[MACE-MPA-0 (machine-learned potential)] Co5RuTaTi (space group Pmm2, No. 25): volume = 12 Å³/atom
[PET-OMAD-S (machine-learned potential)] HgBiS2 (space group P3m1): volume = 27 Å³/atom
[revTPSS] AlIn2Lu (space group P4/mmm, No. 123) (remark: doubtful: it includes the strain energy of another functional's geometry): formation energy = -0.4 eV/atom
[PBE0@PBE] MoS2, sheet, on the lattice of MoSe2: computed smallest direct gap = 2.445 eV
[revPBE] In4SSe2Te (space group Cm, No. 8): hole mass (harmonic mean over directions) = 0.625 m_e
[SevenNet-l3i5 (machine-learned potential)] AgCuF4Na (space group Pc, No. 7) (remark: without LO-TO splitting): highest zone-center phonon = 431 cm-1
[DFT (PBE)] SrMgS2 (space group R-3m): static dielectric constant = 15
[PET-MAD-S 1.6+D3(BJ) (machine-learned potential)] sinoite (N2OSi2), +1.2% uniaxial strain along [100]: energy relative to the unstrained cell = 1.494 meV/atom, uniaxial stress, positive in tension = 3.361 GPa
[PBEsol0] Na5Cl4Br (space group I4/mmm), on the lattice of Ag5Cl4Br: computed smallest direct gap = 7.011 eV
[DFT (LDA)] PtS4V (space group P-3m1, No. 164): density of states within about 0.2 eV of the Fermi level = 0.387 states/eV per atom, spin polarisation near the Fermi level = 48.86 %, largest spin moment on one atom = 1.005 μB
[DFT (PBEsol)] AgInO (space group F-43m, No. 216): volume = 16 Å³/atom
[RPBE] BaO6SnSrZr (space group P4/mmm, No. 123): computed band gap = 2.2 eV
[DFT (PBEsol)] Co4Nb2TaTi (space group Amm2, No. 38): lattice constant a = 4.145 Å, lattice constant b = 6.536 Å, lattice constant c = 7.888 Å, density = 10.11 g/cm³, mean distance to the nearest neighbour = 2.522 Å, shortest distance from Ti to its first shell of neighbours = 2.501 Å
[CHGNet 0.3.0 (machine-learned potential)] L12 FeNi3 (space group Pm-3m): volume = 11 Å³/atom [lab value: volume 11.14 Å³/atom (diffraction)]
[DFT (PBEsol)] Ge2Si (space group I-4m2, No. 119), -1% biaxial strain in the (001) plane: lowest optical phonon at the zone centre (negative if imaginary) = 77.52 cm⁻¹
[DFT (PBEsol)] O3SrTi (space group P4mm, No. 99): volume = 12 Å³/atom [lab value: O3SrTi (Pm-3m): volume 11.91 Å³/atom (diffraction)]
[DFT (LDA)] Ga4Se3Te3 (space group C2/m, No. 12): formation energy = -0.3 eV/atom
[PET-OMAD-S+D3(BJ) (machine-learned potential)] Cd2MgSe4Zn (space group Amm2, No. 38) (remark: without LO-TO splitting): highest zone-center phonon = 308 cm-1
[DFT (PBEsol)] Ag2SnCSiO7 (space group P21/m): density = 5.080 g/cm³, mean distance to the nearest neighbour = 1.665 Å, lattice constant a = 5.326 Å, lattice constant b = 6.632 Å, lattice constant c = 9.008 Å, β of the conventional cell = 91.22 °
[PET-MAD-S 1.6 (machine-learned potential)] NaCl-type AlAs: shear modulus (Hill average) = 50.53 GPa, Young's modulus (Hill average) = 127.0 GPa, elastic constant C11 = 173.0 GPa, elastic constant C12 = 43.81 GPa, elastic constant C44 = 42.84 GPa, Poisson's ratio (Hill average) = 0.256 [lab value: AlAs (F-43m): shear modulus 42.4 GPa, Young's modulus 116 GPa; AlAs (zincblende, F-43m): Poisson's ratio 0.3]
[DFT (PBE)] ZrAl8 (space group I4/mmm): density of states within about 0.2 eV of the Fermi level = 0.512 states/eV per atom
[MACE-MPA-0 (machine-learned potential)] AgInOSe (space group Pmm2, No. 25) (remark: doubtful: it includes the strain energy of another functional's geometry): formation energy = -0.3 eV/atom
[DFT (PBEsol)] AgCo (space group R-3m, No. 166), spins ferromagnetic: density of states within about 0.4 eV of the Fermi level = 1.124 states/eV per atom, spin polarisation near the Fermi level = -73.72 %, largest spin moment on one atom = 1.747 μB
[PET-OMAD-S (machine-learned potential)] C7GeSi8 (space group Pm, No. 6): shear modulus (Hill average) = 140.2 GPa, Young's modulus (Hill average) = 335.4 GPa